DFT results

BiGe2SbTe5 (Cm)
functional: GGA-PBEsol
volume: 31 Å³ per atom

chromium sulfur bromide (Pmmn)
functional: LDA
volume: 21 Å³ per atom

CsNaSe (F-43m)
functional: PET-OMAD-S (machine-learned potential)
volume: 39 Å³ per atom
experimental value: CsNaSe (P4/nmm): volume = 33.56 Å³/atom (diffraction)

AuCo (P4/mmm)
functional: EAM (force field)
volume: 14 Å³ per atom

IrSn2 (Fm-3m)
functional: PBE+rVV10L
volume: 22 Å³ per atom
experimental value: volume = 21.22 Å³/atom (diffraction)

Pb3SnTe3S (P4/mmm)
functional: MACE-MPA-0 (machine-learned potential)
volume: 33 Å³ per atom

iron monoaluminide (Pm-3m)
functional: SevenNet-l3i5 (machine-learned potential)
volume: 12 Å³ per atom
experimental value: volume = 12.32 Å³/atom (diffraction)

Co3PdSi4 (R3)
functional: GFN1-xTB (tight binding)
volume: 12 Å³ per atom

C2InSc6Sn (Fm-3m)
functional: GGA-PBE
volume: 19 Å³ per atom

C3PTa4 (Pm-3m)
functional: LDA
volume: 12 Å³ per atom

Li16NbOP8Ta (R3)
functional: GGA-PBEsol
volume: 16 Å³ per atom

HILi2O (Pnma)
functional: r²SCAN
volume: 19 Å³ per atom
experimental value: volume = 19.12 Å³/atom (diffraction)

NbTa3 (Fm-3m)
functional: optB88-vdW
volume: 18 Å³ per atom

NiAuAg6In4 (Cm)
functional: PET-OMat-S (machine-learned potential)
volume: 19 Å³ per atom

Ge3Sn2SiN8 (Pm)
functional: PET-OMat-S+D3(BJ) (machine-learned potential)
volume: 13 Å³ per atom

ilmenite-type LiNbO3 (R-3)
functional: CHGNet 0.3.0 (machine-learned potential)
volume: 12 Å³ per atom
experimental value: volume = 11.26 Å³/atom (diffraction)

Au5CuNi2 (P2/m)
functional: EAM (force field)
volume: 15 Å³ per atom

Al2GaInN4 (Pm)
functional: rSCAN
volume: 12 Å³ per atom

Ba2ZrTiO6 (Amm2)
functional: rigid-ion Morse (force field)
remark: doubtful
volume: 14 Å³ per atom

InGa2PSb2 (Cm)
functional: PET-OMAD-S (machine-learned potential)
volume: 27 Å³ per atom

Al5As6Ga (Pmm2)
functional: PET-OMat-S (machine-learned potential)
volume: 24 Å³ per atom

Al2As3Ga2Sb (R3m)
functional: PET-OMat-S (machine-learned potential)
volume: 25 Å³ per atom

GaInSe2 (P3m1)
functional: PET-OMat-S+D3(BJ) (machine-learned potential)
volume: 27 Å³ per atom

Ga2Pt9Sn (P-3m1)
functional: GGA-PBEsol
volume: 15 Å³ per atom